Calculated properties

According to DFT (PBEsol), CsRbFe4As4 (C2/m) (spins ferromagnetic) has a near-Fermi-level density of states (DOS, window half-width ≈ 0.2 eV) of 0.836 states/eV per atom, a spin polarization near the Fermi level of -65.22 % and a highest spin magnetic moment among all atomic sites of 0.856 μB. According to DFT (PBE), 3R-CuRhO2 has a computed minimum direct band gap of 1.021 eV. At the DFT-LDA level, ScInAl2O6 (P-3m1, no. 164) shows a directional harmonic mean hole mass ⟨1/m_h*⟩⁻¹ of 1.561 m₀. According to MACE-MPA-0 (machine-learned potential), Ba2HfZrAs4 (P4mm, no. 99) (remark: without LO-TO splitting) has a highest phonon wavenumber at q = 0 (without LO–TO splitting) of 262 1/cm. Experimentally, MgGeO3 (C2/c) at ambient pressure has a volume of 10.88 Å³/atom (293 K, diffraction). At the revPBE+D3(BJ) level, MgGeO3 (P4mm, no. 99) (0.5 GPa) shows a V/N of 11.3 Å³/atom. According to DFT (PBEsol), TiZrO4 (R-3m, no. 166) (9 GPa) has a dilatation ΔV/V of -3.176 %. At the PET-OMat-S (machine-learned potential) level, CuCoSe2 (P3m1, no. 156) (remark: not the ground state) shows a G_VRH of 10.01 GPa, an E_VRH of 28.37 GPa, a C11 of 72.19 GPa, a C12 of 56.23 GPa, a C13 of 42.03 GPa and a C33 of 90.79 GPa. At the DFT (PBE) level, NaLaRu2O6 (I-42m, no. 121) ((001)-plane biaxial strain: +1.6%) shows a lattice constant a of 5.560 Å, a unit-cell edge length c of 7.890 Å, a density of 6.264 g cm⁻³, an average nearest-neighbour interatomic distance of 2.093 Å, a smallest first-neighbour distance of oxygen of 1.972 Å and a first-shell O bond distance (max.) of 2.015 Å. According to DFT (PBEsol), CoFePt2Ni4 (Pmmm, no. 47) has a near-Fermi-level density of states (DOS, window half-width ≈ 0.2 eV) of 1.211 states/eV per atom, a spin polarization near the Fermi level of -64.98 % and a highest spin magnetic moment among all atomic sites of 2.907 μB. At the DFT (PBEsol) level, InGaAl2SbAs3 (Pm, no. 6) (3 GPa) shows a V/N of 24.5 Å³/atom. At the DFT (PBEsol) level, Sc2AlInN4 (Pmm2, no. 25) (-2.4% equibiaxial strain in (001), other strain components zero) shows a computed minimum direct band gap of 1.266 eV. At the DFT (PBE) level, Al2PAs (P-4m2, no. 115) (sheared by +4.5% between the [001] and [110] axes) shows a static k value of 11.1.